crystal; space group; case; theory; remark; result; measured
Sn2TaV; Imm2; -; PET-MAD-S 1.6 (machine-learned potential); -; volume 21.5 Å³ per atom; -
Ca3PbS4; P4/mmm; -; mBJ; -; theoretical smallest direct gap 1.837 eV; -
BaSrInRh3O8; R3m; -; PBEsol; doubtful; hole mass (harmonic mean over directions) 2.714 m_e; -
Al5As5GaSb; P3m1; -; TASK; -; theoretical band gap 1.11 eV; -
NbTa2W3; P2/m; -; HSE06; -; density of states within about 0.2 eV of the Fermi level 0.646 states/eV per atom; -
Ge3Si5; P-4m2; -; PBEsol on HSE06 bands with spin–orbit coupling; -; "electron mobility at 300 K (mean over directions) 843.7 cm²/(V s); electron mobility at 300 K (in the basal plane) 977.6 cm²/(V s); electron mobility at 300 K (along c) 576.0 cm²/(V s); electron mobility at 300 K (in the strained plane, on average) 776.8 cm²/(V s); electron mobility at 300 K (normal to the strained plane) 977.6 cm²/(V s)"; -
NbV; Imma; -; PBEsol+DMFT; -; "largest lasting moment of a d shell in the paramagnet 0.477 μB; largest instantaneous moment of a d shell 1.959 μB; mass enhancement of the quasiparticles 1.330"; -
Nb4Ta; R-3m; on the lattice of TaMo4; MACE-MPA-0 (machine-learned potential); without LO-TO splitting; highest zone-center phonon 250 cm⁻¹; -
Ag2O7P2; C2/m; -; r2SCAN+D4; -; volume 12.5 Å³ per atom; -
Al2Co2Ti; I4/mmm; at 2 GPa; PBEsol; -; "lattice constant a 2.739 Å; lattice constant c 17.09 Å; density 5.689 g/cm³; mean distance to the nearest neighbour 2.491 Å; shortest distance from Co to its first shell of neighbours 2.390 Å; longest distance from Co to its first shell of neighbours 2.931 Å"; -
CoLa2NiRh2; C2/m; +1.6% uniaxial strain along [010], other dimensions held; MACE-MPA-0 (machine-learned potential); without LO-TO splitting; highest zone-center phonon 201 cm⁻¹; -
Ag2CuTe4V; P-42m; -; PBEsol; -; volume 28.5 Å³ per atom; -
Pb2Zn3S2Se3; R3m; on the lattice of Hg2Zn3S2Se3; r2SCAN; -; "mean distance to the nearest neighbour 2.456 Å; mean distance from the Pb site to its 4 nearest neighbours 2.750 Å"; -
Al2InNP2; P3m1; at 4 GPa; r2SCAN; -; lowest optical phonon at the zone centre (negative if imaginary) 73.72 cm⁻¹; -
BaO4Ra3; Cmmm; -; PET-MAD-S 1.6+D3(BJ) (machine-learned potential); -; "shear modulus (Hill average) 26.63 GPa; Young's modulus (Hill average) 70.74 GPa; Poisson's ratio (Hill average) 0.328; longitudinal speed of sound in a polycrystal 3.587 km/s; transverse speed of sound in a polycrystal 1.813 km/s; elastic Debye temperature 214.2 K"; -
PdSe2; P21/c; at 3 GPa; vdW-DF3-opt2; -; volume 20.1 Å³ per atom; PdSe2 (Pbca) at ambient pressure: volume = 21.20 Å³/atom (diffraction)
Na2YKI5Br; P1; -; r2SCAN; doubtful; hole mass (harmonic mean over directions) 2.310 m_e; -
CuTiY; P4/nmm; -; HSE06; -; volume 20.3 Å³ per atom; -
Mg2SSe; R-3m; -; PBEsol on HSE06 bands with spin–orbit coupling; -; "electron mobility at 300 K (mean over directions) 139.4 cm²/(V s); electron mobility at 300 K (in the basal plane) 140.3 cm²/(V s); electron mobility at 300 K (along c) 137.6 cm²/(V s); hole mobility at 300 K (mean over directions) 34.33 cm²/(V s); hole mobility at 300 K (in the basal plane) 48.50 cm²/(V s); hole mobility at 300 K (along c) 6.001 cm²/(V s)"; -
BiInO4; Cmmm; -; MACE-MPA-0+D3(BJ) (machine-learned potential); -; volume 13.8 Å³ per atom; -
AgHfMoTi; P4mm; -; PBEsol; -; lowest optical phonon at the zone centre (negative if imaginary) 98.39 cm⁻¹; -
C2CsCu; P42/mmc; -; LDA; -; formation energy 0.40 eV per atom; -
S3Se2Sn6Te; Cm; -; BLYP; doubtful: it relaxed to a cell whose proportions differ from the given one's by over 8%; "hole mass (harmonic mean over directions) 0.444 m_e; energy of mixing from Sn2STe and Sn2SSe in the Cm structure 3.130 meV/atom"; -
AlCuNi2; P4/mmm; -; LAK; -; volume 11.7 Å³ per atom; -
IrMo3; Pm-3n; at 5 GPa; MACE-MPA-0 (machine-learned potential); -; lowest optical phonon at the zone centre (negative if imaginary) 14.42 cm⁻¹; -
CsFr3H4Pt2; Amm2; -1.5% biaxial strain in the (100) plane; PBEsol; -; "energy relative to the unstrained cell 1.544 meV/atom; mean in-plane stress, positive in tension -0.673 GPa"; -
BiO6SbSr2; C2/m; -; PBEsol; -; formation energy -2.11 eV per atom; -
HfCl2; R3m; -; rVV10; -; volume 21.2 Å³ per atom; -
Al2As6Ga5Sb; R3m; -; rev-vdW-DF2; -; theoretical band gap 0.00 eV; -
Rb2Ca2SbBi; P4mm; -1.5% uniaxial strain along [100]; HSE06; -; theoretical smallest direct gap 1.834 eV; -
Ge3Si2Sn7; P3m1; -; HSE06; -; formation energy 0.11 eV per atom; -
white tin (Sn); -; +2% biaxial strain in the (110) plane, other dimensions held; r2SCAN; -; "density of states within about 0.2 eV of the Fermi level 0.467 states/eV per atom; mean Fermi velocity 12.71 10⁵ m/s; Drude plasma energy (mean over directions) 8.743 eV; resistivity times mean free path, ρλ (mean over directions) 9.017 10⁻¹⁶ Ω m²; energy relative to the unstrained cell 8.343 meV/atom; mean in-plane stress, positive in tension 2.331 GPa"; -